DFT results

At the AM05 level, hexagonal Ta2N [P-31m] shows a DOS within ~0.4 eV of EF of 0.371 states/eV per atom.
At the LMBJ level, In substituting for Cd in BaCdOSe [P63mc] (1 in 8) (remark: doubtful: the moment doesn't fit the electron count, so bands are partly filled on this k-mesh) shows a net magnetic moment of the simulation cell (spin only) of 0.777 Bohr magnetons and a maximum spin magnetic moment on a single atom of 0.198 Bohr magnetons.
At the r2SCAN level, Ag_Rh in V6RhGa [Pm-3] (1/4 substitution) shows a ΔE_sub of 2.7 eV.
According to r2SCAN, CoOsF6 [R-3] has a net magnetization of 0.6 μ_B/atom.
At the r2SCAN+D3(BJ) level, an atomically thin sheet of Al2S2Se [C2/m] (2L) shows a cleavage energy of 0.3 J/m^2.
At the r2SCAN+SOC level, Ta24MoW11 [Cm] shows a DOS within ~0.4 eV of EF of 0.940 states/eV per atom.
At the r2SCAN+D3(BJ)-ATM level, the (11-20) surface of Sr3SSe2 [P-3m1] (10.8 Å film) shows a surface energy γ of 1.0 J/m^2.
According to HSE06, Ge2SSe [P21/c] has a calculated Eg of 1.4 eV. When Ge2SSe (alloy, Pnma) is measured, the band gap is 1.38 eV (polarised absorption and photoreflectance).
At the HSE06 level, Ni3PtSi4Ge4 [I4/mmm] shows a DOS within ~0.4 eV of EF of 0.256 states/eV per atom.
According to r2SCAN+D3(BJ), an atomically thin sheet of ordered WS1.5Se0.5 [Pc] (thickness 1 layer) has a cleavage energy of 0.5 J/m^2.
According to PBEsol, MnRuCoGa [F-43m] has a DOS within ~0.4 eV of EF of 0.748 states/eV per atom, a DOS spin polarization near EF of 75.37 % and a maximum spin magnetic moment on a single atom of 2.604 Bohr magnetons.
According to HSE06, RbLi2BiCl6(11-20) surface [R-3] (13.1 Å thick) (remark: doubtful: the cells may differ in a second way, such as a distortion that only some of them made, so their differences needn't come from the stated change) has a calculated Eg of 4.4 eV.
At the r2SCAN level, the (001) surface of Np2Se5 [P42/nmc] (15.5 Å film) shows a DOS within ~0.2 eV of EF of 0.575 states/eV per atom and a DOS spin polarization near EF of 80.09 %.
At the HSE06 level, a film, in (11-20) orientation, of Ag3Al (thickness of about 9 Å, with substitution of the outermost Ag by Mg) shows a calculated Eg of 0.0 eV.
At the PET-OMat-S (machine-learned potential) level, BaAuSn [Imm2] shows a bulk modulus of 41 GPa.
According to HSE06, Na2MgSnSe4(100) surface [I-4] (6.9 Å thick) has an E_vac − E_CBM of 3.6 eV.
At the r2SCAN level, the (010) surface of CuGe2P3 [Imm2] (11.3 Å film) shows a DOS within ~0.2 eV of EF of 0.145 states/eV per atom.
According to r2SCAN, a film, in (001) orientation, of Nb2Cu (~9 Å thick) has a DOS within ~0.2 eV of EF of 0.975 states/eV per atom.
According to LDA, neutral V_As (site 2 of 5) in GaAl5PAs5 [Pmm2] (24-atom simulation cell) has a calculated largest gap near EF of 0.651 eV and a calculated occupied-unoccupied gap of 0.000 eV.
According to r2SCAN-L, Al_Sc (4-fold site) in Sc5AgSe8 [I-4m2] (1/10 substitution) (remark: doubtful: it includes the strain energy of another functional's geometry) has a ΔE_sub of 1.8 eV.
At the HISS level, an atomically thin sheet of ordered InSe0.75S0.25 [Pm] (thickness 1 layer) (remark: doubtful) shows an E_vac − E_CBM of 4.1 eV.
According to r2SCAN, Li_Ge in ε-Fe3Ge (1/6 substitution) has a ΔE_sub of 0.9 eV.
At the HSE06 level, the (10-10) surface of Zr3Ti3GeSi2 [P-62m] (18.2 Å film) (remark: doubtful: it includes the strain energy of another functional's geometry) shows a surface energy γ of 2.5 J/m^2.
According to HSE06, P_Se in Pd8Zn2Se [P4/mmm] (1/4 substitution) has a DOS within ~0.4 eV of EF of 0.414 states/eV per atom.